DFT results

crystal & space group & method & V/N [Å^3/atom] & lab value \\
\hline
HgReO4 & P-1 & r2SCAN+rVV10 & 16.6 & - \\
ULi$_{2}$F$_{5}$ & Cmmm, orthorhombic & r2SCAN+U & 10.5 & - \\
PtTi$_{2}$H$_{2}$ & I4/mmm, tetragonal & r2SCAN & 10.0 & - \\
hexagonal Sm3AgSiSe4S3 & P6_3 & r2SCAN+rVV10 & 22.8 & - \\
BaTh2Pd3P3 & P-6m2 & r2SCAN & 21.7 & - \\
ZnHgTe$_{2}$ & I$\bar{4}$2d, tetragonal & r2SCAN+rVV10 & 31.2 & - \\
WO3 & P4/nmm & HSE06 & 13.9 & volume = 13.83 Å³/atom (diffraction) \\
MgGaF3 & R3m & r2SCAN & 12.9 & - \\
Zn$_{7}$Sr$_{3}$Ba$_{2}$ & P$\bar{6}$2m, hexagonal & r2SCAN & 30.5 & - \\
Ag$_{3}$PdNa$_{2}$ & R$\bar{3}$m, rhombohedral & PBE & 20.7 & - \\
TiOCl2 & Immm & r2SCAN+D4 & 19.3 & - \\
BiTl$_{5}$O$_{4}$ & P2/m, monoclinic & optB86b-vdW & 21.0 & - \\